Task: estimate the r²SCAN result for the (110) surface of TiFe2Ga in Fm-3m (4.1 Å film) (remark: doubtful).
Answer: calculated band gap 0.00 eV

Q: What does HSE give for the (001) face of MgRh₄Ge₆ in I4̄2m (13.6 Å film)?
A: The calculated band gap is 0.00 eV.

Task: estimate the HSE12s result for the (010) surface of Au3Ag4 in Immm (10.2 Å film).
Answer: calculated band gap 0.00 eV

Task: estimate the HSE result for the (110) surface of CsIO3 in Pmn21 (15.0 Å film).
Answer: calculated band gap 4.70 eV
When bulk CsIO3 (R3m) is measured, the band gap is 4.2 eV (powder).

Q: What does HSE give for the (010) surface of Hf3Ni2Si4 in C2/m (7.8 Å film)?
A: The calculated band gap is 0.00 eV.

Q: What does HSEsol give for Ca2RhN2 in I4/mmm?
A: The calculated band gap is 0.00 eV.

Task: estimate the vdW-DF-cx result for the (110) face of Y₄ScSe₄ in I4/m (12.3 Å film).
Answer: calculated band gap 0.00 eV

Q: What does HSE give for a sheet of Ge2Si10H3 (with Br for the outermost H)?
A: The calculated band gap is 1.14 eV.

Task: estimate the HSE result for Ca4PdIn in C2/c.
Answer: calculated band gap 0.00 eV

Q: What does GGA-PBEsol give for the (101) face of CaNi₄Sn₂ in I4/mcm (10.9 Å film)?
A: The calculated band gap is 0.00 eV.

Q: What does r2SCAN+SOC give for the (112̄0) face of GeSi₃C in R3̄m (7.2 Å film)?
A: The calculated band gap is 0.00 eV.

Q: What does DFT-LDA give for ordered MgSe₀.₅Te₀.₅ in I4̄2d?
A: The calculated band gap is 2.31 eV.

Q: What does LAK give for In₂AlNP₂ in Imm2?
A: The calculated band gap is 0.75 eV.

Task: estimate the SCAN+rVV10 result for an atomically thin sheet of MnSeTe in P3m1 (2 layers).
Answer: calculated band gap 0.00 eV

Task: estimate the GGA-PBEsol result for the (010) surface of HgSnS in P21/m (9.9 Å film).
Answer: calculated band gap 0.18 eV

Task: estimate the HSE result for the (110) face of Ba₂YMoO₆ in Fm3̄m (5.9 Å film).
Answer: calculated band gap 0.00 eV

Q: What does GGA-PBEsol give for V₃Mo in Immm?
A: The calculated band gap is 0.00 eV.

Q: What does GGA-PBEsol give for CuAl2-type In₂Cu?
A: The calculated band gap is 0.00 eV.

Task: estimate the HSE result for Hf4Se in I-42d.
Answer: calculated band gap 0.00 eV

Q: What does TASK give for Sr₂Sb₂O₂Te₃ in C2/m?
A: The calculated band gap is 0.83 eV.

Task: estimate the GGA-PBEsol result for the (010) surface of GaO in Immm (7.9 Å film).
Answer: calculated band gap 2.08 eV

Q: What does WC give for Ca₂PdIn in P4/mmm?
A: The calculated band gap is 0.00 eV.

Task: estimate the rev-vdW-DF2 result for WMo₂SnS₈ in Pm.
Answer: calculated band gap 0.00 eV

Q: What does r2SCANh give for Sr10TeSSe8 in Cmmm?
A: The calculated band gap is 3.12 eV.

Task: estimate the GGA-PBEsol result for MnNi₆Ga in P6̄m2.
Answer: calculated band gap 0.00 eV

Q: What does HSE give for Ba₃As₂S₈ in P3̄m1?
A: The calculated band gap is 2.38 eV.

Q: What does HSE give for the (001) face of Ti₂Ga in Cmcm (6.8 Å film)?
A: The calculated band gap is 0.00 eV.

Q: What does HSEsol give for the (101̄1) face of Sr₄In₂Ga in R3̄m (14.3 Å film)?
A: The calculated band gap is 0.00 eV.

Q: What does HSE give for PtAs in P6₃/mmc?
A: The calculated band gap is 0.00 eV.

Q: What does GGA-PBEsol give for the (110) face of SnPtGe in F4̄3m (11.0 Å film)?
A: The calculated band gap is 0.00 eV.

Task: estimate the r²SCAN result for the (100) face of Ta₂NbMo₈ in C2/m (7.8 Å film).
Answer: calculated band gap 0.00 eV

Task: estimate the WC result for the (11-20) surface of SrLaZn2Si2 in P-3m1 (4.2 Å film).
Answer: calculated band gap 0.00 eV